{"formula": "rocksalt PbTe", "sg": "Fm3̄m", "case": "P substituting for Te, site fraction 1/16", "xc": "SCAN", "computed widest band gap in the vicinity of the Fermi level [eV]": 0.843, "computed HOMO-LUMO energy gap ΔEHL [eV]": 0.000, "observed": "undoped PbTe (rock salt, Fm-3m): band gap 0.31 eV (300 K)"}
{"formula": "orthorhombic Rb₂Pd₃Se₄", "sg": "Fddd", "case": "Au substituting for Pd (site 2 of 2), site fraction 1/12", "xc": "r²SCAN+rVV10", "remark": "doubtful: the cell, or its vacuum, may be too small for this result", "computed widest band gap in the vicinity of the Fermi level [eV]": 0.541, "computed HOMO-LUMO energy gap ΔEHL [eV]": 0.000}
{"formula": "triclinic NaO₃Cl", "sg": "P1̄", "case": "Se substituting for Cl, site fraction 1/6", "xc": "HSE06@PBE", "computed widest band gap in the vicinity of the Fermi level [eV]": 4.724, "computed HOMO-LUMO energy gap ΔEHL [eV]": 1.726, "total spin moment ms of the cell [μB]": 1, "maximum site-projected spin moment [μB]": 0.165}
{"formula": "alpha-quartz-type BeF₂", "case": "O substituting for F, 16.7% O substitution", "xc": "DFT-LDA", "computed widest band gap in the vicinity of the Fermi level [eV]": 6.214, "computed HOMO-LUMO energy gap ΔEHL [eV]": 0.277}
{"formula": "triclinic Cd₃HgZnSe₅", "sg": "P1", "case": "Br substituting for Se (site 4 of 6), site fraction 1/20", "xc": "GGA-PBEsol", "computed widest band gap in the vicinity of the Fermi level [eV]": 0.201, "computed HOMO-LUMO energy gap ΔEHL [eV]": 0.000}
{"formula": "ilmenite NaBiO₃", "case": "Hg substituting for Na, site fraction 1/6", "xc": "GGA-PBEsol", "computed widest band gap in the vicinity of the Fermi level [eV]": 0.357, "computed HOMO-LUMO energy gap ΔEHL [eV]": 0.000, "observed": "undoped NaBiO3 (R-3): band gap 2.6 eV"}
{"formula": "SiO2", "sg": "C2", "case": "H substituting for O (site 3 of 5), 1 in 16", "xc": "GGA-PBEsol", "computed widest band gap in the vicinity of the Fermi level [eV]": 2.676, "computed HOMO-LUMO energy gap ΔEHL [eV]": 1.592, "observed": "undoped SiO2 (amorphous, fused silica): band gap 9.0 eV (298 K)"}
{"formula": "monoclinic ordered Ge₀.₂Si₀.₈", "sg": "Cm", "xc": "GFN1-xTB (tight binding)", "computed widest band gap in the vicinity of the Fermi level [eV]": 0.430, "computed HOMO-LUMO energy gap ΔEHL [eV]": 0.430, "observed": "Ge0.2Si0.8 (alloy, amorphous): optical gap 1.62 eV (film, hydrogenated (a-Si1-xGex:H), glow discharge)"}
{"formula": "spinel Si₃N₄", "case": "Ce substituting for Si (4-fold site), 16.7% Ce substitution", "xc": "DFT-LDA", "computed widest band gap in the vicinity of the Fermi level [eV]": 1.492, "computed HOMO-LUMO energy gap ΔEHL [eV]": 1.492, "observed": "undoped Si3N4 (c (cubic), Fd-3m): band gap 4.8 eV"}
{"formula": "chalcopyrite ZnGeP₂", "xc": "HSEsol", "computed widest band gap in the vicinity of the Fermi level [eV]": 1.820, "computed HOMO-LUMO energy gap ΔEHL [eV]": 1.820, "observed": "band gap 2.0 eV (single crystal, absorption edge and electroreflectance)"}
{"formula": "orthorhombic Ga₈PAs₆Sb", "sg": "Pmm2", "xc": "WC", "computed widest band gap in the vicinity of the Fermi level [eV]": 0.325, "computed HOMO-LUMO energy gap ΔEHL [eV]": 0.325}
{"formula": "trigonal ordered GaSe₀.₆₂₅S₀.₃₇₅", "sg": "P3m1", "xc": "rVV10", "computed widest band gap in the vicinity of the Fermi level [eV]": 0.451, "computed HOMO-LUMO energy gap ΔEHL [eV]": 0.451}
{"formula": "tetragonal AlPO₄", "sg": "I4̄", "case": "with -1% equibiaxial strain applied parallel to (001)", "xc": "HSE03", "computed widest band gap in the vicinity of the Fermi level [eV]": 7.341, "computed HOMO-LUMO energy gap ΔEHL [eV]": 7.341, "observed": "unstrained AlPO4 (phase not stated): optical gap 8.1 eV"}
{"formula": "rhombohedral GeS", "sg": "R3m", "case": "neutral S vacancy, supercell of 32 atoms", "xc": "PBE0@PBE", "computed widest band gap in the vicinity of the Fermi level [eV]": 1.067, "computed HOMO-LUMO energy gap ΔEHL [eV]": 1.067, "observed": "undoped GeS (Pnma): band gap 1.65 eV"}
{"formula": "SnSb₂S₂Te₂", "case": "neutral antisite S on the Te sublattice (next to 3 Sb) in a sheet, 28-atom simulation cell, biaxially strained in-plane by -0.5%", "xc": "HSE", "computed widest band gap in the vicinity of the Fermi level [eV]": 0.535, "computed HOMO-LUMO energy gap ΔEHL [eV]": 0.535}
{"formula": "orthorhombic HfSn₃O₈", "sg": "C222", "xc": "B3LYP", "computed widest band gap in the vicinity of the Fermi level [eV]": 4.471, "computed HOMO-LUMO energy gap ΔEHL [eV]": 4.471}
{"formula": "monoclinic Cd₆SSe₅", "sg": "Cm", "case": "Cl substituting for Se (site 2 of 5), 20% Cl substitution", "xc": "GGA-PBEsol", "computed widest band gap in the vicinity of the Fermi level [eV]": 0.445, "computed HOMO-LUMO energy gap ΔEHL [eV]": 0.000}
{"formula": "MgSn2GeO4", "sg": "Pm", "case": "neutral Ge-on-Sn antisite (site 2 of 2), 32-atom cell", "xc": "HSE", "computed widest band gap in the vicinity of the Fermi level [eV]": 1.914, "computed HOMO-LUMO energy gap ΔEHL [eV]": 1.914}
{"formula": "NaBiTi2O6", "sg": "C2/m", "xc": "HSE06+D3(BJ)-ATM", "computed widest band gap in the vicinity of the Fermi level [eV]": 4.144, "computed HOMO-LUMO energy gap ΔEHL [eV]": 4.144, "observed": "Bi0.5Na0.5TiO3 (rhombohedral perovskite, R3c): band gap 3.3 eV"}
{"formula": "trigonal CdHgZn₂S₄", "sg": "P3m1", "case": "with +2.4% equibiaxial strain applied parallel to (0001)", "xc": "HSE06@PBE", "computed widest band gap in the vicinity of the Fermi level [eV]": 1.758, "computed HOMO-LUMO energy gap ΔEHL [eV]": 1.758}
{"formula": "monoclinic YTaO₄", "sg": "P2₁", "case": "neutral interstitial Y, supercell of 24 atoms", "xc": "GGA-PBE", "computed widest band gap in the vicinity of the Fermi level [eV]": 2.058, "computed HOMO-LUMO energy gap ΔEHL [eV]": 0.262, "observed": "undoped YTaO4 (phase not stated): optical gap 5.0 eV (luminescence excitation spectrum)"}
{"formula": "1T-SnS₂", "case": "with -2.4% equibiaxial strain applied parallel to (0001)", "xc": "HSEsol", "computed widest band gap in the vicinity of the Fermi level [eV]": 2.165, "computed HOMO-LUMO energy gap ΔEHL [eV]": 2.165, "observed": "unstrained SnS2 (hexagonal, P-3m1): band gap 2.3 eV"}
{"formula": "tetragonal AlAs", "sg": "I4̄m2", "case": "with +1.5% equibiaxial strain applied parallel to (001)", "xc": "DFT-LDA", "computed widest band gap in the vicinity of the Fermi level [eV]": 1.445, "computed HOMO-LUMO energy gap ΔEHL [eV]": 1.445, "observed": "unstrained AlAs (F-43m): band gap 2.17 eV (300 K)"}
{"formula": "cubic TiSiO₄", "sg": "F4̄3m", "xc": "HSE", "computed widest band gap in the vicinity of the Fermi level [eV]": 5.811, "computed HOMO-LUMO energy gap ΔEHL [eV]": 5.811}
{"formula": "monoclinic YSc₄N₅", "sg": "C2/m", "xc": "PBE0", "computed widest band gap in the vicinity of the Fermi level [eV]": 1.675, "computed HOMO-LUMO energy gap ΔEHL [eV]": 1.675}
{"formula": "orthorhombic KNbO₃", "sg": "Amm2", "case": "neutral K vacancy, supercell of 30 atoms", "xc": "GGA-PBEsol", "computed widest band gap in the vicinity of the Fermi level [eV]": 1.990, "computed HOMO-LUMO energy gap ΔEHL [eV]": 0.000}
{"formula": "rhombohedral HgZnC₂O₆", "sg": "R3̄", "case": "Li substituting for Hg, site fraction 1/4", "xc": "GGA-PBE", "remark": "doubtful: the moment doesn't fit the electron count, so bands are partly filled on this k-mesh", "computed widest band gap in the vicinity of the Fermi level [eV]": 2.009, "computed HOMO-LUMO energy gap ΔEHL [eV]": 0.000}
{"formula": "Sr2NBr", "sg": "R-3m", "case": "C substituting for N, 1 in 7", "xc": "HSE06@PBE", "computed widest band gap in the vicinity of the Fermi level [eV]": 1.393, "computed HOMO-LUMO energy gap ΔEHL [eV]": 1.393, "total spin moment ms of the cell [μB]": 1, "maximum site-projected spin moment [μB]": 0.198}
{"formula": "rhombohedral Mg₂SnGeO₆", "sg": "R3", "xc": "HSE06@PBE", "computed widest band gap in the vicinity of the Fermi level [eV]": 4.885, "computed HOMO-LUMO energy gap ΔEHL [eV]": 4.885}
{"formula": "hexagonal BN", "sg": "P6̄m2", "xc": "r²SCAN", "computed widest band gap in the vicinity of the Fermi level [eV]": 4.904, "computed HOMO-LUMO energy gap ΔEHL [eV]": 4.904, "observed": "optical gap 6.04 eV (deep-UV cryogenic micro-photoluminescence of the exciton)"}
{"formula": "orthorhombic HfSiO₄", "sg": "Cmmm", "case": "Ga substituting for Si, site fraction 1/4", "xc": "GGA-PBEsol", "computed widest band gap in the vicinity of the Fermi level [eV]": 2.112, "computed HOMO-LUMO energy gap ΔEHL [eV]": 0.000, "observed": "undoped HfSiO4 (amorphous): band gap 6.0 eV"}
{"formula": "BaTiO3", "sg": "Cmm2", "case": "Cl substituting for O (6-fold site), under +2.4% of biaxial strain in the (110) plane, 1 in 18", "xc": "HSE03", "remark": "doubtful: the moment doesn't fit the electron count, so bands are partly filled on this k-mesh", "computed widest band gap in the vicinity of the Fermi level [eV]": 2.841, "computed HOMO-LUMO energy gap ΔEHL [eV]": 0.000, "total spin moment ms of the cell [μB]": 0.500, "maximum site-projected spin moment [μB]": 0.199, "observed": "undoped BaTiO3 (tetragonal, P4mm): band gap 3.3 eV"}